Simulation summary

## C8H8OS2 (P-1), +1.5% biaxial strain in the (001) plane
r2SCAN+D3(BJ)-ATM results
effective mass of electrons: 5.23 m_0

## Tl₂PbBr₄ (C2/m), uniaxial strain ε = -1.2% along [100]
GLLB-SC results
effective mass of electrons: 0.36 m_0

## hexagonal zinc selenide, uniaxial strain ε = -1.5% along [11̄00]
HISS results
effective mass of electrons: 0.15 m_0
measured: unstrained ZnSe (F-43m): electron mass 0.13 m_e

## cadmium tin phosphide chalcopyrite
GGA-PBEsol results
effective mass of electrons: 0.04 m_0
measured: electron mass 0.036 m_e (chalcopyrite, 300 K)

## α-magnesium sesquicarbide
HSE results
effective mass of electrons: 0.44 m_0

## Cs₂SiH₆ (Fm3̄m), +2% uniaxial deformation along [001], cell otherwise fixed
r²SCAN results
effective mass of electrons: 0.44 m_0

## GaAlSb₂ (Cm)
GGA-PBEsol results
effective mass of electrons: 0.07 m_0

## MgGaBSe₂STe (P1)
SG4 results
effective mass of electrons: 0.22 m_0

## tin monoxide (Pca2₁)
DFT-LDA results
effective mass of electrons: 0.41 m_0

## MgLu₂HfO₆ (R3)
GGA-PBEsol results
effective mass of electrons: 0.42 m_0

## Ba2BiTaO6 (C2/m)
GGA-PBEsol results
effective mass of electrons: 0.47 m_0

## GeSn2Zn3O6 (P4mm)
r2SCAN+rVV10 results
effective mass of electrons: 0.64 m_0